DFT results

| compound | space group | theory | result | experimental value |
|---|---|---|---|---|
| La2CuGe6 | No. 38 | DFT (r2SCAN) | states at the Fermi level 0.27 per eV per atom | - |
| RbYbZrF7 | No. 63 | DFT (r2SCAN) | electrons per atom (filled shells, Rb 4p) 6.0; band centre from the valence band top (filled shells, Rb 4p) -13.66 eV; electrons per atom (filled shells, Yb 5d) 0.7; band centre from the valence band top (filled shells, Yb 5d) -8.93 eV; electrons per atom (filled shells, Yb 4f) 13.8; band centre from the valence band top (filled shells, Yb 4f) -0.16 eV | - |
| SrZn2Sb2 | No. 38 | r²SCAN+rVV10 | states at the Fermi level 0.081 per eV per atom | - |
| Ag2Te2O7 | Imma | DFT (r2SCAN) | resistivity times mean free path along worst axis 448 ×10⁻¹⁶ Ω m² | - |
| La5PS4 | No. 139 | r²SCAN+rVV10 | resistivity times mean free path along worst axis 19.1 ×10⁻¹⁶ Ω m² | - |
| HfRuI6 | No. 162 | r²SCAN+rVV10 | electron density of states mass 2.8 m_e; effective density of conduction states at 300 K 1.2e+20 per cm³; distance to the next conduction band 0.10 eV; hole mass 7.3 m_e; hole density of states mass 20 m_e; effective density of valence states at 300 K 2.3e+21 per cm³ | - |
| Gd10S19 | No. 86 | DFT (r2SCAN) | mean Bader basin volume (Gd) 16.0 Å³; mean Bader basin volume (S) 23.6 Å³ | - |
| LuBiO4 | No. 15 | hybrid DFT (HSE06) | calculated band gap 2.03 eV | - |
| V2CrNi | No. 123 | DFT (r2SCAN) | magnetic moment 0.43 μB/atom | - |
| KMnScTe3 | Cmcm | r²SCAN+rVV10 | formation energy -1.18 eV/atom | - |
| SrSn2Sb | No. 123 | r²SCAN+rVV10 | elastic constant (C11) 75.0 GPa; elastic constant (C12) 42.8 GPa; elastic constant (C13) 34.3 GPa; elastic constant (C33) 61.1 GPa; elastic constant (C44) 18.6 GPa; elastic constant (C66) 39.9 GPa | - |
| CaAg2P4O12 | No. 125 | DFT (r2SCAN) | field gradient Vzz (Ag) 9.36 ×10²¹ V/m²; field gradient's asymmetry (Ag) 0.49; field gradient Vzz (Ca) 0.074 ×10²¹ V/m²; field gradient's asymmetry (Ca) 0.00; quadrupole coupling size (Ca) 0.073 MHz; highest NQR line (Ca) 0.016 MHz | - |
| CoSb3 | Im-3 | DFT (r2SCAN) | volume 23.2 Å³/atom | volume = 23.05 Å³/atom (diffraction) |
| YGaSn | No. 109 | DFT (r2SCAN) | mean Bader basin volume (Y) 18.2 Å³; mean Bader basin volume (Ga) 23.9 Å³; mean Bader basin volume (Sn) 30.6 Å³ | - |
| ThOs2Ge2 | No. 139 | DFT (r2SCAN) | mean Bader charge (Th) 1.91 e; mean Bader charge (Os) -0.89 e; mean Bader charge (Ge) -0.06 e | - |
| Rh3Ir7 | No. 12 | DFT (r2SCAN) | interband ε2 (0.5 eV) 121; interband ε2 (0.75 eV) 70; interband ε2 (1 eV) 51; interband ε2 (1.25 eV) 43; interband ε2 (1.5 eV) 40; interband ε2 (2 eV) 38 | - |